Computed values

At the RPA@r2SCAN level, CaH$_2$ (Fm-3m, no. 225) shows an energy relative to the P63/mmc phase of -60.29 meV per atom.

At the revTPSS level, InGa$_3$PNBi$_2$ (Pmm2, no. 25) shows a density of states N(E) averaged over approximately E$_F$ ± 0.2 eV of 0.214 states/eV per atom.

At the vdW-DF-C09 level, MoCo2Ni (P4/mmm) (remark: doubtful: the average over energy may be far from the value at the Fermi level itself, and can even change the other way) shows a density of states N(E) averaged over approximately E$_F$ ± 0.2 eV of 0.849 states/eV per atom.

According to HSE12s, ZrPd$_2$In (P4/mmm, no. 123) has a calculated E$_g$ of 0.00 eV. Measurements on ZrPd2In (Heusler, Fm-3m) find a band gap of 0 eV (a metal, no gap).

According to DFT-r2SCAN, Nd$_2$BiO$_2$ (I4/mmm, no. 139) (remark: doubtful: the cell isn't fully relaxed) has an E$_{form}$ of -2.74 eV per atom.

At the r2SCAN50 level, K$_4$NiPdSe$_4$ (C2/m, no. 12) shows a calculated E$_g$^dir of 4.866 eV.

According to DFT-PBEsol, W$_2$CrMn$_3$ (R-3m, no. 166) has a net magnetic moment μ of 0.08 Bohr magnetons per atom.

According to DFT-HSE06, TaNi4Al5 (P4/mmm) (+1.5% biaxial strain in the (001) plane) has a density of states N(E) averaged over approximately E$_F$ ± 0.2 eV of 0.236 states/eV per atom.

According to DFT-PBEsol, In$_2$SnI$_4$ (C2/m, no. 12) has a minimum optical phonon frequency ω$_{min}$ at the Γ point (imaginary modes negative) of 30.02 cm-1.

According to LAK, TiMoGe (Pnma) (at 7.5 GPa) has a density of states N(E) averaged over approximately E$_F$ ± 0.4 eV of 0.452 states/eV per atom.

At the DFT-HSE06 level, Hf2SnSe6 (C2/m) (+1.8% shear strain between [010] and [100]) shows a calculated E$_g$^dir of 1.482 eV.

According to SevenNet-l3i5+D3(BJ) (machine-learned potential), C4H16Cl4FeN2 (P21/c) (at 2 GPa) has a minimum optical phonon frequency ω$_{min}$ at the Γ point (imaginary modes negative) of 44.82 cm-1.

At the DFT-r2SCAN level, Nb$_3$SnC (Cmcm, no. 63) (+3% biaxial strain in the (100) plane) (remark: doubtful) shows a density of states N(E) averaged over approximately E$_F$ ± 0.2 eV of 0.671 states/eV per atom and a ΔE vs. the undeformed cell of 16.65 meV per atom.

At the DFT-r2SCAN level, BaZn$_2$As$_2$ (P-3m1, no. 164) shows an E$_{form}$ of -0.79 eV per atom.

According to DFT-r2SCAN, NbIr (P4/mmm, no. 123) (+1% uniaxial strain along [001]) has a V/N of 15.9 Å^3/atom. As measured, unstrained NbIr (P4/mmm) has a volume of 15.68 Å³/atom (diffraction).

According to DFT-r2SCAN, an atomically thin sheet of SnMoS$_4$ has a cell parameter a of 5.755 Å, a unit-cell edge length b of 7.150 Å, an average nearest-neighbor distance of 2.447 Å, a geometric thickness (center to center of the outermost atoms) of 3.158 Å, a shortest Sn–neighbor distance in the first coordination shell of 2.582 Å and a longest Sn–X distance (X = first-shell neighbor) of 2.711 Å.

According to DFT-HSE06, Ag$_3$ClI$_2$ (Imm2, no. 44) has a calculated E$_g$^dir of 2.397 eV.

According to DFT-PBEsol, La$_4$VP$_2$Se (P2/m, no. 10) (remark: not the ground state) has a density of states N(E) averaged over approximately E$_F$ ± 0.2 eV of 0.561 states/eV per atom, a degree of spin polarisation around E$_F$ of 6.62 % and a highest spin magnetic moment among all atomic sites of 3.105 μ_B.

At the DFT-HSE06 level, CaLaAg (I4mm, no. 107) (on the lattice of CaLaZn) shows a calculated E$_g$ of 0.00 eV.

At the CHGNet 0.3.0 (machine-learned potential) level, Hf$_2$Zr$_2$TiO$_{10}$ (R3m, no. 160) shows a V/N of 10.8 Å^3/atom.

At the DFT-PBEsol level, Sn$_2$SeO$_5$ (P-42$_1$c, no. 114) shows a V/N of 18.0 Å^3/atom.

According to QSGW, rock salt ZnO has a calculated E$_g$ of 3.56 eV. As measured, ZnO (hexagonal) has a band gap of 3.2 eV (300 K, direct).

At the DFT-r2SCAN level, Cs$_4$Rb$_2$SbP (P-6m2, no. 187) shows a V/N of 49.0 Å^3/atom.

At the PET-OMat-S (machine-learned potential) level, Ti$_3$Cu$_4$ (I4/mmm, no. 139) (-1.2% biaxial strain in the (001) plane) shows a V/N of 13.8 Å^3/atom. Experimentally, unstrained Ti3Cu4 (I4/mmm) has a volume of 13.86 Å³/atom (diffraction).

According to RPA@PBEsol, Au$_2$CoSn (F-43m, no. 216) (remark: doubtful: it includes the strain energy of another functional's geometry) has an energy relative to the P4/mmm phase of 3.72 meV per atom.

At the HSE03 level, CdHgSe$_2$ (P4/mmm, no. 123) shows a density of states N(E) averaged over approximately E$_F$ ± 0.2 eV of 0.232 states/eV per atom and an average Fermi velocity of 6.309 10⁵ m/s.

According to HSE06+D3, LaFCl$_2$ (R3m, no. 160) has a V/N of 24.5 Å^3/atom.

At the PET-OMat-S (machine-learned potential) level, Fe2IrB3 (R32) (remark: without LO-TO splitting) shows a highest-frequency Γ mode without LO–TO splitting of 645 cm-1.

At the DFT-PBEsol level, HfFePd6 (P4/mmm) (-2.4% biaxial strain in the (001) plane, other dimensions held) shows a density of states N(E) averaged over approximately E$_F$ ± 0.2 eV of 0.510 states/eV per atom, a degree of spin polarisation around E$_F$ of -21.19 %, a highest spin magnetic moment among all atomic sites of 3.293 μ_B, a MAE per atom (> 0 for easy axis) of 0.015 meV per atom, a magnetocrystalline anisotropy energy density (positive for an easy axis) of 0.175 MJ/m³ and an orbital part of the moment on the most strongly magnetic element of 0.079 μ_B.

According to MACE-MPA-0 (machine-learned potential), PuIr$_3$B$_2$ (P6/mmm, no. 191) (+2.4% biaxial strain in the (0001) plane, other dimensions held) has a ΔE vs. the undeformed cell of 27.29 meV per atom and a mean in-plane normal stress in the tension-positive convention of 12.57 GPa.

According to DFT-HSE06, Lu$_5$CSe$_4$ (I4, no. 79) (on the lattice of La5CSe4) has a density of states N(E) averaged over approximately E$_F$ ± 0.2 eV of 0.509 states/eV per atom.

According to DFT-r2SCAN, orthorhombic BaTiO$_3$ has a V/N of 13.0 Å^3/atom. Experiment gives BaTiO3 (Amm2) a volume of 12.87 Å³/atom (diffraction).